Simulation summary

GGA-PBE run on B1 HfC, +2.25% shear deformation between [001] and [110] finished: N(E) within ~0.2 eV of E_F = 0.142 states/eV per atom
GGA-PBEsol run on rhombohedral NiCu2Al (No. 166), ε_[0001] = +1.5%, uniaxial finished: unit-cell edge length a = 2.598 Å, c = 24.71 Å, crystallographic density D_x = 7.339 g/cm^3, mean distance to the closest neighbouring atom = 2.526 Å, shortest Cu nearest-neighbour distance = 2.504 Å, largest Cu–ligand distance in the first coordination shell = 2.598 Å
GGA-PBEsol run on tetragonal AlAg (No. 129) finished: crystallographic density D_x = 6.881 g/cm^3, mean distance to the closest neighbouring atom = 2.715 Å, unit-cell edge length a = 3.439 Å, c = 5.504 Å, mean Ag-site bond distance (CN = 10) = 2.795 Å
GW (G0W0 from PBEsol) run on zinc-blende GaP (F-43m) finished: calculated minimum direct band gap = 2.726 eV [expt.: smallest direct gap = 2.8 eV]
GGA-PBE run on PbHfNP, sheet, -3% biaxial strain in its plane finished: N(E) within ~0.2 eV of E_F = 0.493 states/eV per atom
revTPSS run on triclinic InGaAl2Sb4 (No. 1), ordered P1 structure with 50% unlike-atom pairs finished: calculated bandgap = 0.40 eV
PET-OMat-S (machine-learned potential) run on trigonal TaSiC2 (No. 156) finished: wavenumber of the lowest-lying optical phonon at the Brillouin zone centre (negative if imaginary) = 40.87 cm⁻¹
GGA-PBEsol run on trigonal MoSiC2 (No. 156), under biaxial strain of +2% in the (10-10) plane finished: mean atomic volume = 11.8 Å^3/atom
PET-MAD-S 1.6 (machine-learned potential) run on SnSi4CGe4 (R3m) finished: shear modulus (VRH average) = 40.83 GPa, aggregate Young's modulus Y (VRH) = 104.6 GPa, C11 = 127.4 GPa, C12 = 54.21 GPa, C13 = 44.48 GPa, C33 = 179.8 GPa
GGA-PBEsol run on CuAu-ordered AgInSe2 (No. 115) (remark: doubtful) finished: C44 = 20.05 GPa, ν (Hill average) = 0.388, isotropic aggregate V_P = 3.544 km/s, transverse elastic wave velocity in the polycrystal = 1.517 km/s, Debye temperature from elastic constants = 169.7 K [expt.: AgInSe2 (chalcopyrite, I-42d): Debye temperature = 138 K (single crystal); AgInSe2 (tetragonal chalcopyrite, I-42d): longitudinal speed of sound = 3.296 km/s (ceramic, ultrasonic resonance interference), transverse speed of sound = 1.515 km/s (ceramic, ultrasonic resonance interference)]
LDA run on Bi2Te3 (R-3m) finished: wavenumber of the lowest-lying optical phonon at the Brillouin zone centre (negative if imaginary) = 46.67 cm⁻¹
PBE+U run on monoclinic K2Mn9O19 (No. 12) finished: maximum atom-resolved spin moment = 3.490 μB
optB88-vdW run on trigonal Mo2TeSe (No. 156) finished: N(E) within ~0.4 eV of E_F = 0.712 states/eV per atom
GGA-PBE run on trigonal NbSiC2 (No. 156) (remark: without LO-TO splitting) finished: highest optical phonon frequency at Γ = 761 cm⁻¹
PET-MAD-S 1.6 (machine-learned potential) run on thortveitite-type Mg2As2O7 (No. 12) finished: mean atomic volume = 11.8 Å^3/atom [expt.: volume = 11.77 Å³/atom (diffraction)]
BLYP run on MnTiO3-II (remark: doubtful) finished: m_e* = 2.24 m₀
GGA-PBEsol run on NaCl-type LaN finished: K_0 = 130 GPa [expt.: bulk modulus = 135 GPa (rocksalt (B1), powder, 300 K, high-pressure XRD)]
GGA-PBE run on trigonal LuScO3 (No. 156) (remark: doubtful: it includes the strain energy of another functional's geometry) finished: ΔH_f = -3.47 eV atom⁻¹
GGA-PBEsol run on cubic GeSnO4 (No. 216) finished: ΔH_f = -1.36 eV atom⁻¹
GGA-PBE run on tetragonal La2NiZnSb4 (No. 115) finished: ΔH_f = -0.69 eV atom⁻¹
HSE06@PBE run on monoclinic InGa5Se4S2 (No. 8), under biaxial strain of +3.6% in the (100) plane finished: calculated bandgap = 1.31 eV
HSE06@PBE run on antifluorite K2O (Fm-3m) finished: calculated minimum direct band gap = 3.776 eV
r²SCAN run on tetragonal SnGeSi14 (No. 111), ε_[001] = +1.5%, uniaxial finished: unit-cell edge length a = 5.499 Å, c = 11.21 Å, crystallographic density D_x = 2.864 g/cm^3, mean distance to the closest neighbouring atom = 2.384 Å, shortest Si nearest-neighbour distance = 2.366 Å, largest Si–ligand distance in the first coordination shell = 2.537 Å
TPSS run on tetragonal RbAgO (No. 139) finished: m_e* = 0.55 m₀
GGA-PBEsol run on Ca2HfPtO6 (C2/m) finished: mean Hf-site bond distance (CN = 6) = 2.078 Å
SevenNet-l3i5 (machine-learned potential) run on trigonal Cd2MnS2Se (No. 156) (remark: not the ground state) finished: shear modulus (VRH average) = 12.83 GPa, aggregate Young's modulus Y (VRH) = 35.63 GPa, C11 = 74.32 GPa, C12 = 45.55 GPa, C13 = 38.55 GPa, C33 = 85.05 GPa
rVV10 run on GeSb2Se2Te2, two-dimensional crystal, uniaxially strained by -0.75% along a shortest lattice vector (remark: without LO-TO splitting) finished: highest optical phonon frequency at Γ = 187 cm⁻¹
PBE+D3(BJ) run on AuScF4 (Cmmm) finished: wavenumber of the lowest-lying optical phonon at the Brillouin zone centre (negative if imaginary) = -123.3 cm⁻¹
GGA-PBEsol run on rhombohedral InAlN2 (No. 160), at 1 gigapascals finished: unit-cell edge length a = 3.294 Å, c = 16.38 Å, crystallographic density D_x = 5.497 g/cm^3, mean distance to the closest neighbouring atom = 1.949 Å, mean Al-site bond distance (CN = 4) = 1.949 Å
PBE0@PBE run on orthorhombic Sn2GeSiO8 (No. 35) finished: calculated minimum direct band gap = 4.031 eV
MS2 run on monoclinic PbHf2SiO8 (No. 6) finished: calculated bandgap = 1.83 eV
r²SCAN run on monoclinic Zr2N2O (No. 11), under biaxial strain of +3% in the (001) plane finished: elastic strain energy = 29.01 meV atom⁻¹, mean in-plane stress σ_∥ (positive = tensile) = 11.72 GPa